Computed values

Rb5AgO2S (space group P4/mmm)
functional: evGW@r2SCAN
theoretical minimum vertical band gap: 3.617 eV

VNb2Mo4 (space group R3m)
functional: PET-OMAD-S (machine-learned potential)
formation energy from the elements: 0.32 eV per atom

CaSn2S3 (space group P-3m1), at 4.5 GPa
functional: r2SCAN
lowest photon energy hν with α ≥ 10 μm⁻¹: 1.951 eV
optical reflectance for 589 nm light: 39.08 %
index of refraction n for 589 nm light: 4.239
Im(ñ) at 589 nm: 0.618
index of refraction n for 193 nm light: 1.148
Im(ñ) at 193 nm: 2.211

cubic Ba2BiTaO6 (space group Fm-3m), at 2.5 GPa
functional: PBEsol
CBM effective mass: 0.72 m_e

AgAlTe2 (space group I-42d), +1.5% biaxial strain in the (100) plane
functional: mBJ
direction-averaged hole mass mh (harmonic mean): 0.490 m_e

C5H5Cl3Ti (space group P21/m), at 1.5 GPa
functional: rVV10
V/N: 12.8 A^3/atom
experiment: C5H5Cl3Ti (P21/m) at ambient pressure: volume = 14.71 Å³/atom (296 K, diffraction)

lanthanum zirconate pyrochlore, +2.4% biaxial strain in the (111) plane, other dimensions held
functional: r2SCAN
remark: doubtful
CBM effective mass: 1.09 m_e

4H-silicon carbide, +4.5% shear strain between [1-100] and [11-20]
functional: evGW@r2SCAN
theoretical bandgap energy: 3.01 eV
experiment: unstrained SiC (4H, P63mc): band gap = 3.23 eV (300 K)

Pd2Ga (space group C2/m)
functional: HSE06
lowest zone-centre optic mode frequency (negative when imaginary): 58.70 1/cm

TiV2C2 (space group Immm)
functional: r2SCAN+rVV10
remark: doubtful: it includes the strain energy of another functional's geometry
formation energy from the elements: -0.77 eV per atom

Ga3Al2N3P2 (space group Cm)
functional: HSE06
theoretical bandgap energy: 1.07 eV

Ca3Sc2O7 (space group I4/mmm), on the lattice of Ba3Sc2O7
functional: LAK
remark: doubtful: the average over energy may be far from the value at the Fermi level itself, and can even change the other way
electronic density of states near the Fermi level (within about 0.4 eV): 0.957 states/eV per atom

Ga4SiC4 (space group P63mc), +1.5% biaxial strain in the (0001) plane
functional: GLLB-SC
CBM effective mass: 0.27 m_e

TiVMoN3 (space group P3m1)
functional: SCAN
electronic density of states near the Fermi level (within about 0.2 eV): 0.486 states/eV per atom

Fe7Ni (space group Fm-3m)
functional: r2SCAN+rVV10
remark: not the ground state
net spin moment: 2.54 μ_B/atom

Ba2SrSn2O7 (space group I4/mmm), at 5 GPa
functional: r2SCAN
CBM effective mass: 0.38 m_e